DFT results

| crystal | symmetry | system | method | remark | highest-frequency Γ mode without LO–TO splitting [cm-1] | observed |
|---|---|---|---|---|---|---|
| rhombohedral AgSbF6 | R-3, rhombohedral | - | HISS | without LO-TO splitting | 670 | - |
| YInSc2Te2 | P4mm | +0.8% biaxial strain in the (001) plane | PBEsol | without LO-TO splitting | 260 | - |
| hexagonal V3N | P6_322, hexagonal | - | PBEsol | without LO-TO splitting | 713 | - |
| trigonal MgCdSnS3 | P3m1, trigonal | (11-20)-plane biaxial strain: +1%, cell clamped out of plane | HSE06 | without LO-TO splitting | 294 | - |
| A15 V3Pt | Pm-3n, cubic | uniaxial [110] strain of +0.75% | PBEsol | without LO-TO splitting | 293 | - |
| monoclinic Ca2PbI6 | C2/m, monoclinic | - | r2SCAN+rVV10 | without LO-TO splitting | 203 | - |
| cubic Zr2MoAu | Fm-3m, cubic | +3% biaxial strain parallel to (001) | EAM (force field) | without LO-TO splitting | 188 | - |
| orthorhombic Ca2PF | Pmmn, orthorhombic | +3% biaxial strain parallel to (001) | PBEsol+D3 | without LO-TO splitting | 346 | - |
| trigonal InAl2N3 | P3m1, trigonal | - | r2SCAN | without LO-TO splitting | 804 | - |
| In2Si2O7 | C2/m | +2% uniaxial strain along [001] | vdW-DF-cx | without LO-TO splitting | 1075 | unstrained In2Si2O7 (C2/m): highest zone-centre phonon = 1175 cm⁻¹ (infrared spectroscopy) |
| cubic HfFeIrZn | F-43m, cubic | - | LDA | without LO-TO splitting | 203 | - |
| Cd4ZnS4Te | Imm2 | - | r2SCAN | without LO-TO splitting | 286 | - |